Computed values

When barium metatantalate (space group P-31m, No. 162) is calculated with r2SCAN, the static permittivity is 15.4. In experiments on BaTa2O6 (phase not stated), the static permittivity is 22 (film).
When GdGaO3 (space group Pnma) is calculated with r2SCAN, with HSE06's ε∞, the static permittivity is 20.2.
When Al4HfLu2MgO12 (space group Pm, No. 6) is calculated with HSE06, the static permittivity is 16.2.
We ran r2SCAN on LaTaO4 (space group C2/c) and found that its static permittivity is 21.8. Experimentally, LaTaO4 (monoclinic P21/c) has a static permittivity of 21.2 (ceramic, 300 K, infrared reflectivity fit).
We ran HSE06 on O5Sc2Ti (space group Cmcm, No. 63) and found that its static permittivity is 20.4.
When lanthanum zirconium oxide (space group Fd-3m, No. 227) is calculated with HSE06, the static permittivity is 30.4. In the lab, it shows a static permittivity of 25 (ceramic).
When B-type yttrium(III) oxide is calculated with r2SCAN, the static permittivity is 20.6. Experimentally, Y2O3 (cubic, Ia-3) has a static permittivity of 15.
When O6ThZr2 (space group C2/m, No. 12) is calculated with r2SCAN, the static permittivity is 18.1.